| Crystal | Symmetry | Case | Theory | Remark | Result | experiment |
|---|---|---|---|---|---|---|
| Ni2ZrGe2 | I4/mmm, No. 139 | - | SCAN | - | enthalpy of formation -0.66 eV per atom | - |
| Ag3Bi | Pmmn, No. 59 | - | DFT (r2SCAN) | - | DOS within ~0.4 eV of E_F 0.302 states/eV per atom; max. Γ phonon freq. (computed cell) 137.5 cm-1 | - |
| NiCuSb2 | P-3m1, No. 164 | ε_biax = -1% in the (11-20) plane | CHGNet 0.3.0 (machine-learned potential) | - | V/N 18.4 A^3/atom | unstrained NiCuSb2 (P-3m1): volume = 18.26 Å³/atom (diffraction) |
| Mo2RhCu | Pmmm, No. 47 | - | DFT (PBEsol) | - | V/N 13.8 A^3/atom | - |
| BaBiO2Br | I4mm, No. 107 | same cell size and shape as BaBiO2I | hybrid DFT (HSE06) | - | calculated minimum vertical band gap 3.432 eV | - |
| chalcopyrite ZnSiP2 | - | at 10 GPa | DFT (PBEsol) | - | frequency of the lowest Γ-point optical mode (negative values denote imaginary frequencies) 83.46 cm-1 | - |
| La3Zr2N4 | P-3m1, No. 164 | - | DFT-LDA | doubtful: it includes the strain energy of another functional's geometry | enthalpy of formation -1.64 eV per atom | - |
| TiMoReS6 | Cm, No. 8 | - | r2SCAN+rVV10 | - | DOS within ~0.2 eV of E_F 0.173 states/eV per atom | - |